orthorhombic LaTiO<sub>3</sub> by PET-MAD-S 1.6 (machine-learned potential) => volume 12.3 Å3/atom [lab value: volume = 12.52 Å³/atom (diffraction)]
ZrTaN<sub>2</sub> (zirconium tantalum nitride) (space group No. 187), -1.5% uniaxial strain parallel to [11-20] by PET-MAD-S 1.6 (machine-learned potential) => volume 11.1 Å3/atom